Computed values

r²SCAN run on WInO4 (P21/c), -3.6% axial strain in the [100] direction finished: calculated Eg = 0.00 eV
r²SCAN run on MgSiPAs (I212121) finished: calculated Eg = 1.56 eV
DD-RSH-CAM run on Bi2O2Se (I4/mmm), +0.5% axial strain in the [001] direction finished: calculated Eg = 1.12 eV
HSE06+D3(BJ) run on TiSe3 (P21/m), +2.4% shear strain between [010] and [100] finished: calculated Eg = 0.46 eV
HSE06 run on BaCa3Zn4Ge4 (C2/m), -2.4% axial strain in the [001] direction finished: calculated Eg = 0.00 eV
rev-vdW-DF2 run on BaHgAsH (P4/nmm) finished: calculated Eg = 0.00 eV
PBEsol+SOC run on NaTbO2 (I41/amd) (remark: doubtful: the gap is so narrow that the bands may be crossed or inverted) finished: calculated Eg = 0.03 eV
HSE06 run on alpha-AgGaO2, +2% strain along [11-20], no Poisson relaxation finished: calculated Eg = 1.95 eV [experimental value: unstrained AgGaO2 (R-3m): optical gap = 2.4 eV (powder, optical onset)]
HSE12s run on SnGe (P3m1), P = 4.5 GPa finished: calculated Eg = 0.00 eV
HSE06 run on Cd4S3O (P-43m) finished: calculated Eg = 1.43 eV
GW (G0W0 from r2SCAN) run on Mg2HgZn3Te6 (P3m1) finished: calculated Eg = 1.54 eV
r2SCAN+SOC run on InGa2AlP4 (C2/m), same cell size and shape as InGa2AlAs4 finished: calculated Eg = 0.00 eV
HSE06 run on GeSi2 (Imm2) finished: calculated Eg = 1.07 eV
GLLB-SC run on Mg2CdZnSe4 (Cm), biaxial ε∥ = +1.6%, (001) plane finished: calculated Eg = 2.90 eV
DD-RSH-CAM run on Ga2Se3 (I41md) finished: calculated Eg = 3.31 eV [experimental value: Ga2Se3 (phase not stated): band gap = 2.0 eV]
r²SCAN run on B20 RhGe (P213) finished: calculated Eg = 0.00 eV [experimental value: band gap = 0 eV (a metal, no gap)]